Computed values

Au4Li (I4/mmm) by r2SCAN → phonon-induced electrical resistivity parallel to the basal plane at 300 K 3.343 μΩ cm, phonon-induced electrical resistivity in the c direction at 300 K 11.35 μΩ cm, dimensionless electron–phonon coupling λ_el-ph 0.283, conduction-electron mean free path at 300 K 23.22 nm
SrCu3Zn2 (P6/mmm) by r2SCAN → phonon-induced electrical resistivity parallel to the basal plane at 300 K 12.20 μΩ cm, phonon-induced electrical resistivity in the c direction at 300 K 5.387 μΩ cm, dimensionless electron–phonon coupling λ_el-ph 0.328, conduction-electron mean free path at 300 K 13.03 nm
BaSrAgGe (R3m) by r2SCAN (remark: doubtful) → phonon-induced electrical resistivity parallel to the basal plane at 300 K 61.70 μΩ cm, phonon-induced electrical resistivity in the c direction at 300 K 482.4 μΩ cm, dimensionless electron–phonon coupling λ_el-ph 0.357, conduction-electron mean free path at 300 K 4.646 nm
Ga2C (P63/mmc) by PBEsol → phonon-induced electrical resistivity parallel to the basal plane at 300 K 62.72 μΩ cm, phonon-induced electrical resistivity in the c direction at 300 K 19.15 μΩ cm, dimensionless electron–phonon coupling λ_el-ph 0.232, conduction-electron mean free path at 300 K 13.93 nm
WIr3O8 (R-3) by PBEsol (remark: doubtful) → phonon-induced electrical resistivity parallel to the basal plane at 300 K 29.07 μΩ cm, phonon-induced electrical resistivity in the c direction at 300 K 93.21 μΩ cm, dimensionless electron–phonon coupling λ_el-ph 0.170, conduction-electron mean free path at 300 K 7.888 nm
LaIrGe (P63/mmc) by r2SCAN → phonon-induced electrical resistivity parallel to the basal plane at 300 K 62.24 μΩ cm, phonon-induced electrical resistivity in the c direction at 300 K 96.16 μΩ cm, dimensionless electron–phonon coupling λ_el-ph 1.034, conduction-electron mean free path at 300 K 2.486 nm
HfTaNb4N6 (P-6m2) by r2SCAN → phonon-induced electrical resistivity parallel to the basal plane at 300 K 30.16 μΩ cm, phonon-induced electrical resistivity in the c direction at 300 K 52.96 μΩ cm, dimensionless electron–phonon coupling λ_el-ph 0.248, conduction-electron mean free path at 300 K 9.197 nm
TaRh2Cu (P4/mmm) by r2SCAN → phonon-induced electrical resistivity parallel to the basal plane at 300 K 9.101 μΩ cm, phonon-induced electrical resistivity in the c direction at 300 K 9.433 μΩ cm, dimensionless electron–phonon coupling λ_el-ph 0.097, conduction-electron mean free path at 300 K 36.88 nm
Ir3Zn (I4/mmm) by r2SCAN → phonon-induced electrical resistivity parallel to the basal plane at 300 K 7.914 μΩ cm, phonon-induced electrical resistivity in the c direction at 300 K 14.76 μΩ cm, dimensionless electron–phonon coupling λ_el-ph 0.226, conduction-electron mean free path at 300 K 11.90 nm
VTa (P4/nmm) by PBEsol → phonon-induced electrical resistivity parallel to the basal plane at 300 K 26.74 μΩ cm, phonon-induced electrical resistivity in the c direction at 300 K 29.85 μΩ cm, dimensionless electron–phonon coupling λ_el-ph 1.272, conduction-electron mean free path at 300 K 1.826 nm; vs experimental value: Ta0.5V0.5 (alloy, Im-3m): electron–phonon coupling constant = 0.558 (by McMillan's formula, McMillan formula)
YTi3 (P63/mmc), on the lattice of YZr3 by PBEsol → phonon-induced electrical resistivity parallel to the basal plane at 300 K 117.6 μΩ cm, phonon-induced electrical resistivity in the c direction at 300 K 187.8 μΩ cm, dimensionless electron–phonon coupling λ_el-ph 0.731, conduction-electron mean free path at 300 K 1.542 nm
V2CSn (R-3m) by r2SCAN → phonon-induced electrical resistivity parallel to the basal plane at 300 K 28.43 μΩ cm, phonon-induced electrical resistivity in the c direction at 300 K 50.16 μΩ cm, dimensionless electron–phonon coupling λ_el-ph 0.661, conduction-electron mean free path at 300 K 2.902 nm